Simulation summary

GW (G0W0 from PBE) run on GaAl3N4 (gallium aluminum nitride) [P-43m], pressure: 4 GPa finished: calculated energy band gap = 4.79 eV; vs experimental value: Al0.75Ga0.25N (alloy, wurtzite, P63mc): band gap 5.25 eV (film, 300 K, deep-UV photoluminescence)
mBJ run on GaAl3O6 [R3] finished: calculated minimum direct band gap = 6.473 eV; vs experimental value: GaAl3O6 (alloy, R-3c): band gap 7.88 eV (film, XPS energy-loss onset)